KLaTiO4 in P4/nmm, -1.6% biaxial strain in the (001) plane
functional: HSE06
calculated band gap: 4.15 eV
measured: unstrained KLaTiO4 (P4/nmm): band gap 4.09 eV (powder)